First-principles data

crystal & symmetry & system & method & result & expt. \\
\hline
fcc nickel & - & face-centered cubic starting structure & PBE & unit cell dimension a 3.518 Å; density ρ 8.950 g/cm³; mean NN distance 2.488 Å; minimum distance from Ni to any other atom 2.488 Å & a = 3.524 Å (fcc, 298 K), density 8.91 g/cm³ (fc cubic, 293 K) \\
Cd2STe & P3m1 & at p = 1.5 GPa & PBE & unit cell dimension a 4.386 Å; unit-cell edge length c 7.210 Å; density ρ 5.316 g/cm³; mean NN distance 2.622 Å; mean Cd-site bond distance (CN = 4) 2.698 Å & - \\
TiMo2N3 & P-3m1 & - & PBE & unit cell dimension a 2.861 Å; unit-cell edge length c 16.83 Å; density ρ 7.846 g/cm³; mean NN distance 2.157 Å; d_min(Mo–first shell) 2.175 Å; first-shell Mo bond distance (max.) 2.190 Å & - \\
Mo2Se3Te & P3m1 & ε_biax = -0.75% in the (0001) plane & PBE+D3(BJ) & unit cell dimension a 3.306 Å; unit-cell edge length c 13.00 Å; density ρ 7.505 g/cm³; mean NN distance 2.558 Å; d_min(Mo–first shell) 2.523 Å; first-shell Mo bond distance (max.) 2.701 Å & - \\
Al2TeSe & - & sheet & PBEsol & unit cell dimension a 3.900 Å; lattice parameter b 20.16 Å; mean NN distance 2.518 Å; z_max − z_min of the atomic positions 5.273 Å; d_min(Al–first shell) 2.443 Å; first-shell Al bond distance (max.) 2.685 Å & - \\
SrCaO2 & P-6m2 & uniaxial strain ε = +1% along [1-100] & PBEsol & unit cell dimension a 3.435 Å; unit-cell edge length c 5.980 Å; density ρ 4.372 g/cm³; mean NN distance 2.452 Å; d_min(Ca–first shell) 2.431 Å; first-shell Ca bond distance (max.) 2.454 Å & - \\
Sc3SnB & Pm-3m & at p = 6 GPa & r2SCAN & unit cell dimension a 4.560 Å; density ρ 4.630 g/cm³; mean NN distance 2.469 Å; mean Sn-site bond distance (CN = 12) 3.224 Å & Sc3SnB (Pm-3m) at ambient pressure: a = 4.571 Å (diffraction) \\
KLaHfNbO6 & F-43m & at p = 1.5 GPa & PBEsol & unit cell dimension a 8.073 Å; density ρ 6.886 g/cm³; mean NN distance 2.169 Å; d_min(Hf–first shell) 2.046 Å; first-shell Hf bond distance (max.) 2.046 Å; change in cell volume -0.769 % & - \\
Ni3B (trinickel boride) & Pnma & - & r2SCAN & unit cell dimension a 5.150 Å; lattice parameter b 6.557 Å; unit-cell edge length c 4.341 Å; density ρ 8.469 g/cm³; mean NN distance 2.009 Å & a = 5.227, b = 6.613, c = 4.39 Å (powder XRD, on the paper's own axes), density 8.17 g/cm³ (298 K) \\
NbW3S8 & P-6m2 & ε_biax = -1.2% in the (0001) plane & PBE+D3(BJ) & unit cell dimension a 3.150 Å; unit-cell edge length c 24.16 Å; density ρ 7.206 g/cm³; mean NN distance 2.413 Å; d_min(Nb–first shell) 2.435 Å; first-shell Nb bond distance (max.) 2.435 Å & - \\
In2NAs & R3m & - & PBE & unit cell dimension a 3.925 Å; unit-cell edge length c 20.02 Å; density ρ 5.941 g/cm³; mean NN distance 2.321 Å; d_min(N–first shell) 2.184 Å; first-shell N bond distance (max.) 2.337 Å & - \\
HfV2MoN4 & P2/m & -0.8% biaxial strain in the (001) plane & PBE & unit cell dimension a 4.923 Å; lattice parameter b 2.863 Å; unit-cell edge length c 5.579 Å; density ρ 9.130 g/cm³; mean NN distance 2.133 Å; d_min(V–first shell) 2.128 Å & - \\